{"compound": "Ag8ZnGa7O16", "space_group": "R-3m", "system": "(01-12) surface, slab: large", "method": "the study of adsorption in BEEF-vdW (on RPBE's structures)", "Bayesian error estimate σ for the adsorption energy of oxygen (BEEF-vdW) [eV]": 0.12, "Bayesian error estimate for the OOH adsorption energy (BEEF-vdW) [eV]": 0.25, "BEEF-vdW error estimate for the adsorption energy of O relative to that of OOH [eV]": 0.19}
{"compound": "Li4WO5", "space_group": "P-1", "method": "r2SCAN+U", "B0 [GPa]": 94}
{"compound": "calcite-type scandium borate", "method": "DFT (PBEsol)", "atomic volume [Å^3/atom]": 9.9, "observed": "volume = 9.93 Å³/atom (diffraction)"}
{"compound": "CdZn2BeTe4", "space_group": "I-42m", "system": "Te-site Sb", "method": "the study of a defect (r2SCAN+rVV10, against HSE06's band edges, with one trapped carrier's self-interaction removed)", "ΔEf of the defect at midgap under optimal growth conditions for its formation [eV]": 0.21}
{"compound": "Bi3VO7(010) surface", "space_group": "P-1", "method": "DFT (r2SCAN)", "remark": "perhaps lowered by a distortion", "E_surf [J/m²]": 0.41}
{"compound": "Hf3GeO8", "space_group": "I-42m", "method": "hybrid DFT (HSE06)", "theoretical minimum direct band gap [eV]": 6.57}
{"compound": "Hf9C6As4", "space_group": "P-3m1", "method": "DFT (PBEsol)", "magnetization M [μB per atom]": 0.00}
{"compound": "BaMgO2", "space_group": "R-3m", "method": "DFT (r2SCAN)", "modulus of elasticity in shear [GPa]": 29, "tensile modulus [GPa]": 79}
{"compound": "Cs2NiTe2S", "space_group": "P-1", "method": "r2SCAN+rVV10", "B0 [GPa]": 22}
{"compound": "CdAs2O6 (cadmium metaarsenate)", "space_group": "P-31m", "method": "DFT (r2SCAN)", "modulus of elasticity in shear [GPa]": 70, "tensile modulus [GPa]": 181}
{"compound": "W4Mo5Se20S10", "space_group": "C2", "method": "r2SCAN with spin-orbit coupling", "r²SCAN spin-splitting energy ΔE at the VBM [meV]": 22, "CBM spin splitting (r2SCAN) [meV]": 30, "linear-in-k spin-splitting parameter of the conduction band edge from r²SCAN [eV Å]": 0.39, "Rashba-like share of the spin pattern at the bottom of the conduction band (r2SCAN meta-GGA) [%]": 44, "fraction of the CBM spin texture along a single axis (r2SCAN) [%]": 99}
{"compound": "Cs4Ni2Te5S", "space_group": "Pm", "method": "r2SCAN+rVV10", "magnetization M [μB per atom]": 0.00}
{"compound": "ZnPd(BO3)2", "space_group": "P21/c", "method": "hybrid DFT (HSE06)", "theoretical minimum direct band gap [eV]": 2.28, "theoretical Eg (with SOC) [eV]": 2.22}
{"compound": "Hf5Hg3N3", "space_group": "P3m1", "method": "DFT (r2SCAN)", "formation energy [eV per atom]": -1.06}
{"compound": "Zr3Pt3In2Sb", "space_group": "Imm2", "method": "DFT (r2SCAN)", "theoretical density [g/cm³]": 10.26, "E_compound − E_competing phases [meV per atom]": 22, "energy of cohesion [eV per atom]": 5.64, "total DOS at the Fermi energy [per eV per atom]": 0.84}
{"compound": "MoTeO6", "space_group": "Pc", "method": "DFT (r2SCAN)", "theoretical density [g/cm³]": 5.49, "E_compound − E_competing phases [meV per atom]": 14, "energy of cohesion [eV per atom]": 4.60}
{"compound": "Ca2HfGeO6", "space_group": "P2_1/c", "method": "DFT (r2SCAN)", "formation energy [eV per atom]": -3.08}
{"compound": "BeSe (beryllium selenide)", "space_group": "P6_3mc", "system": "Be-site Ag", "method": "r2SCAN, against HSE06's band edges", "EA − EV for Ag [eV]": 0.92, "trap depth of the deepest defect level, relative to the nearest band edge [eV]": 0.92}
{"compound": "Mg13Cd4Al12", "space_group": "I-43m", "method": "DFT (r2SCAN)", "magnetization M [μB per atom]": 0.00}
{"compound": "VCrB8", "space_group": "Pmmm", "method": "DFT (r2SCAN)", "magnetization M [μB per atom]": 0.00}
{"compound": "K2SiO3 (potassium metasilicate)", "space_group": "Cmce", "system": "(041) surface", "method": "DFT (r2SCAN)", "E_surf [J/m²]": 0.33}
{"compound": "Li3Ga3As4O12", "space_group": "P2_12_12", "method": "DFT (r2SCAN)", "modulus of elasticity in shear [GPa]": 20, "tensile modulus [GPa]": 54}
{"compound": "PdS2 (palladium disulfide)", "space_group": "P-1", "system": "H interstitial", "method": "the study of a defect (r2SCAN+rVV10, against HSE06's band edges)", "ΔEf of the defect at midgap under optimal growth conditions for its formation [eV]": 1.40}
{"compound": "Mn4Ge3Si", "space_group": "R3", "method": "DFT (r2SCAN)", "formation energy [eV per atom]": -0.10}
{"compound": "CsRh14Te2", "space_group": "P4/mmm", "method": "r2SCAN+rVV10", "average surface energy of the equilibrium crystal shape [J/m²]": 0.79, "percentage of total facet area from the dominant form in the equilibrium morphology [%]": 72, "Wulff shape flatness": 4.78, "crystal elongation from the Wulff construction": 1, "ECS sphericity": 0.63, "formation energy E_f of 5 nm NPs [eV per atom]": 0.037}
{"compound": "NaLi5Nb2Si8O24", "space_group": "P1", "method": "DFT (r2SCAN)", "atomic volume [Å^3/atom]": 11.3}
{"compound": "D03 TbMg3", "method": "DFT (r2SCAN)", "remark": "4f moments left out", "magnetization M [μB per atom]": 0.00}
{"compound": "Ge2MoO6", "space_group": "C2/c", "method": "r2SCAN+U", "maximum local moment m_max [μ_B]": 1.07, "μ_0M_s [T]": 0.20, "energy of the lowest non-ferromagnetic order relative to the ferromagnetic state [meV per magnetic atom]": 1}
{"compound": "Al2SbP", "space_group": "I-42d", "method": "DFT (r2SCAN)", "theoretical density [g/cm³]": 3.50, "E_compound − E_competing phases [meV per atom]": 40, "energy of cohesion [eV per atom]": 3.75}
{"compound": "AcS", "space_group": "Fm-3m", "method": "r2SCAN+rVV10", "B0 [GPa]": 82}
{"compound": "Y2Tc3Ir", "space_group": "P63/mmc", "method": "DFT (PBEsol)", "magnetization M [μB per atom]": 0.00}
{"compound": "Rh5Bi8", "space_group": "P-1", "method": "r2SCAN+rVV10", "atomic volume [Å^3/atom]": 23.9}